Simulation summary

At the PBE level, a beta-NaFeO2-type magnesium silicon nitride(1 0 0) slab (8.0 Å film) shows an ionisation energy of 4.8 eV.

At the HSE06 level, a two-dimensional crystal of HfPt<sub>3</sub>Se<sub>4</sub>Te<sub>4</sub> (P3m1, no. 156) (2 layers) (remark: doubtful) shows an ionisation energy of 5.8 eV.

According to PBE, the (11-20) facet of strontium lead telluride (SrPbTe<sub>2</sub>) (R-3m, no. 166) (7.1 Å film) has an ionisation energy of 4.1 eV.

At the PBE+D3(BJ) level, a sheet of InGaSe2 (C2/m) (4 layers) shows an ionisation energy of 5.3 eV.

According to PBE+D3(BJ), the (11-20) facet of gallium aluminum phosphide (GaAlP<sub>2</sub>) (P3m1, no. 156) (3.8 Å film) has an ionisation energy of 5.7 eV.

According to PBE, a BaCl<sub>2</sub>F<sub>2</sub>Sr(1 1 0) slab (Imma, no. 74) (4.3 Å film) has an ionisation energy of 7.5 eV.

At the HSE06 level, an As<sub>4</sub>CdIn<sub>4</sub>S(11-20) slab (R3m, no. 160) (8.7 Å film) shows an ionisation energy of 5.4 eV.

At the PBE+D3(BJ) level, a two-dimensional crystal of Janus SSeSn (4 layers) (remark: doubtful) shows an ionisation energy of 5.5 eV.

At the HSE06@PBE level, the (110) surface of ZrSnS4 (Imma) (7.7 Å film) shows an ionisation energy of 6.8 eV.

According to LDA, the (1 0 0) facet of matlockite (ClFPb) (8.1 Å film) has an ionisation energy of 7.0 eV.

At the LDA level, a two-dimensional crystal of In<sub>4</sub>S<sub>2</sub>SeTe (Cm, no. 8) (1 layer) (remark: doubtful) shows an ionisation energy of 6.0 eV.

According to PBE, the (110) surface of HgTe (F-43m) (11.7 Å film) has an ionisation energy of 4.9 eV. Experimentally, HgTe (F-43m) has an ionisation energy of 5.5 eV (photoelectric threshold).

At the r2SCAN level, a copper indium selenide(11-20) slab (R3m, no. 160) (8.2 Å film) shows an ionisation energy of 4.9 eV. Experiment gives CuInSe2 (I-42d) an ionisation energy of 5.65 eV (single crystal, (011) face, photoelectron spectroscopy).

According to LDA, a two-dimensional crystal of yttrium oxide iodide (P4/nmm, no. 129) (1 layer) has an ionisation energy of 6.4 eV.

According to PBE+D3(BJ)+SOC, the (11-20) surface of CuPt-ordered Ga2PAs (R3m) (6.0 Å film) has an ionisation energy of 5.2 eV.

At the PW91 level, an Al<sub>2</sub>CS(11-20) slab (R3m, no. 160) (6.9 Å film) shows an ionisation energy of 4.9 eV.

At the optB86b-vdW level, a two-dimensional crystal of GeSe<sub>8</sub>Sn<sub>3</sub> (P-3m1, no. 164) (2 layers) shows an ionisation energy of 6.0 eV.

At the optB88-vdW level, a two-dimensional crystal of GeHg<sub>2</sub>O<sub>4</sub> (Fddd, no. 70) (1 layer) shows an ionisation energy of 6.7 eV.

According to PBEsol, the (1 0 0) facet of titanium cobalt gold germanide (Ti<sub>2</sub>CoAuGe<sub>2</sub>) (Pmn2<sub>1</sub>, no. 31) (7.6 Å film) has an ionisation energy of 4.6 eV.

According to HSE03, a sheet of Sn3S3Te2Se (remark: doubtful) has an ionisation energy of 6.1 eV.

According to vdW-DF-cx, a GdFeO3-type barium zirconium trisulfide(1 0 0) slab (14.2 Å film) has an ionisation energy of 6.0 eV.

At the HSE06@PBE level, a ZB indium monophosphide(1 1 0) slab (4.2 Å film) shows an ionisation energy of 5.8 eV. Experiment gives it an ionisation energy of 5.68 eV (single crystal, (110) face, photoelectric threshold).

At the HSE06 level, the (1 0 0) facet of indium aluminum phosphide (InAlP<sub>2</sub>) (Pmn2<sub>1</sub>, no. 31) (4.0 Å film) shows an ionisation energy of 6.3 eV.

At the r2SCAN level, a Cd<sub>5</sub>STe<sub>4</sub>(11-20) slab (R3m, no. 160) (6.9 Å film) shows an ionisation energy of 5.6 eV.